Compound & Symmetry & System & Theory & Remark & Result & expt. \\
\hline
HfAuSiAs & P4/nmm & - & DFT (PBEsol) & - & volume per atom 17 A^3/atom & - \\
Hf$_2$CoMg & F$\bar{4}$3m & - & HSE06 hybrid DFT & doubtful: it includes the strain energy of another functional's geometry & heat of formation 0.5 eV per atom & - \\
NbSe2Cl2 & - & sheet, +2% uniaxial strain in its plane, at right angles to a shortest lattice vector & DFT-LDA & - & effective mass of electrons 1.52 m_0 & - \\
Fe$_5$B$_2$Si & I4/mcm & - & r2SCAN meta-GGA & - & net magnetic moment μ 1.3 Bohr magnetons per atom & net moment = 1.13 μB/atom (at 5 K, from the magnetisation in 5 T, on a polycrystal) \\
CuNbMo14 & Cmmm & at 4 GPa & r2SCAN meta-GGA & - & largest Mo–ligand distance in the first coordination shell 3.184 angstrom; volumetric strain -1.492 % & - \\
Sr$_2$CoO$_3$Cl & P4/nmm & without spin polarization & HISS & - & calculated VBM–CBM gap 3.6 eV & - \\
perovskite rubidium calcium hydride & - & - & TPSS & - & orientationally averaged effective hole mass (harmonic average) 1.749 m_0 & - \\
Ru$_2$CuAl$_6$ & C2/c & - & OFR2 & - & density of states within about 0.4 eV of the Fermi energy 0.475 states/eV per atom & - \\